compound; symmetry; system; theory; calculated bandgap energy [eV]; measured
NaLiNb2O6; R3; -0.75% biaxial strain in the (11-20) plane; DFT (PBEsol); 3.09; -
titania; #227; +2.25% (001) biaxial strain; hybrid DFT (HSE06); 4.90; unstrained TiO2 (phase not stated): band gap 3.2 eV (pure)
ordered SnS₁.₂₅Se₀.₇₅; #8; -; DFT (LDA); 0.54; SnS1.25Se0.75 (alloy, P-3m1): optical gap 1.71 eV (300 K, piezoreflectance)
L10 NiFe; P4/mmm; -2.4% biaxial strain in the (001) plane; DFT (PBEsol); 0.00; -
lutetium tantalate; #115; -; rSCAN; 2.39; -
Pt₅IrGeSi₅; #6; -; DFT (r2SCAN); 0.00; -
NiCoGeSi; #4; +3% strain along the [010] axis, no transverse cell relaxation; DFT (PBEsol); 0.00; -
AsSbSeTe₂; #160; -; DFT (LDA); 0.26; -
HgZnS2; P63mc; +0.8% uniaxial strain along [11-20]; DFT (r2SCAN); 0.78; -
Ag2SnF6; P-31m; -; DFT (PBEsol); 0.58; -
Ca₂OsLiO₆; #225; at 12 GPa; r2SCAN+SOC; 0.00; -
WCuS₃Se; #156; at 3 GPa; DFT (PBE); 0.00; -